* MnP-type PdSi in Pnma: optPBE-vdW V/N 15.3 A^3/atom [experimental value: volume 14.65 Å³/atom (diffraction)]
* rhombohedral calcium selenide Ca₄Se₃ in R-3m, +1% equibiaxial strain in (11-20): PET-OMAD-S (machine-learned potential) V/N 28.5 A^3/atom
* tetragonal tantalum iridium ruthenium carbide Ta₂Ir₅RuC₄ in I4/mmm: HSE06 hybrid DFT V/N 11.6 A^3/atom
* C22H16N2 in P21/c, at 2 GPa: r2SCAN+D3(BJ) V/N 8.7 A^3/atom [experimental value: C22H16N2 (P21/c) at ambient pressure: volume 10.29 Å³/atom (120 K, diffraction)]
* tetragonal niobium nitride Nb₂N in I4₁/amd: r2SCAN meta-GGA V/N 13.3 A^3/atom
* monoclinic Fe-Al-Ga compound Fe₂Al₃Ga in C2: AM05 V/N 12.5 A^3/atom
* trigonal Sr-In-Sn compound Sr₂In₆Sn in P-3m1: DFT-LDA V/N 26.6 A^3/atom
* hexagonal La-Pd-Zn compound LaPd₄Zn in P-6m2: r2SCAN meta-GGA V/N 18.3 A^3/atom
* MgSnTe2 in P4/nmm: SOGGA V/N 28.2 A^3/atom
* tetragonal magnesium mercury zinc telluride MgHg₂ZnTe₄ in P-4m2, ε_[001] = +0.5%, uniaxial: HSE06 hybrid DFT V/N 33.3 A^3/atom
* YGaO3 in Pm-3m: HSE06 hybrid DFT V/N 10.9 A^3/atom
* rhombohedral W-Au compound WAu₄ in R-3m: HSE06 hybrid DFT V/N 17.0 A^3/atom
* monoclinic Sn₄SSe₃ in C2/m, ε_[001] = -0.8%, uniaxial: MS0 V/N 26.3 A^3/atom
* monoclinic Ge₆Si₅C₃ in Cm: PET-OMAD-S (machine-learned potential) V/N 16.5 A^3/atom
* monoclinic In-Ag-Sn-Bi compound InAg₂SnBi in C2/m: MACE-MPA-0 (machine-learned potential) V/N 26.3 A^3/atom
* tetragonal Pd-Al-Sn compound Pd₉AlSn₂ in P4/mmm: N12 V/N 15.4 A^3/atom
* tetragonal Cu₂CdSiS₄ in I-42m: BLYP V/N 20.8 A^3/atom [experimental value: Cu2CdSiS4 (Pmn21): volume 19.24 Å³/atom (diffraction)]
* In4Ta2O11 in P-1: GGA-PBEsol V/N 12.5 A^3/atom
* triclinic C₅H₅NTe₃ in P-1, pressure: 3 GPa: rVV10 V/N 13.1 A^3/atom
* hexagonal molybdenum gallium carbide Mo₃GaC₂ in P6₃/mmc: r2SCAN meta-GGA V/N 12.4 A^3/atom
* Li6AsBi in P-6m2: HSEsol V/N 18.0 A^3/atom
* tetragonal Mn-Fe-Co compound MnFe₆Co in P4/mmm, ε_[001] = +0.75%, uniaxial: GGA-PBEsol V/N 10.9 A^3/atom
* monoclinic magnesium silver aluminum selenide MgAgAlSe₃ in Cm, Cm ordering, 57% unlike pairs: SevenNet-l3i5+D3(BJ) (machine-learned potential) V/N 25.1 A^3/atom
* Ca3GeO5 in P-43m: HSE06 hybrid DFT V/N 14.4 A^3/atom
* tetragonal Cu-Ag compound Cu₄Ag in I4/m: GGA-PBEsol V/N 12.5 A^3/atom
* trigonal Te in P3₁21, ε_[0001] = +2.4%, uniaxial: BLYP V/N 41.5 A^3/atom [experimental value: unstrained Te (P3121): volume 33.99 Å³/atom (diffraction)]
* Co7Ni5 in Pmm2, +3% uniaxial strain along [001]: HISS (remark: doubtful) V/N 12.0 A^3/atom
* rhombohedral Ge₃Si₆C in R3m, +1% equibiaxial strain in (0001): PET-OMAD-S (machine-learned potential) V/N 18.9 A^3/atom
* tetragonal Fe-Ga-In compound Fe₃GaIn₂ in P4/mmm: MACE-MPA-0 (machine-learned potential) V/N 15.3 A^3/atom
* trigonal ZnSiSe in P3m1, pressure: 1 GPa: GGA-PBEsol V/N 17.6 A^3/atom
* orthorhombic indium gallium sulfide InGaS₃ in Cmc2₁: r2SCAN+D3(BJ) V/N 22.2 A^3/atom
* HfSnS2Te2 in P-3m1: DFT-LDA V/N 24.2 A^3/atom